How well do first-principles methods describe Sr5B4TeO14 (P4/mnc)?

Volume
- calculated, DFT-r2SCAN: 12.61 Å³/atom
- calculated, DFT-HSE06: 12.69 Å³/atom
- expt.: 12.52 Å³/atom (293 K, diffraction)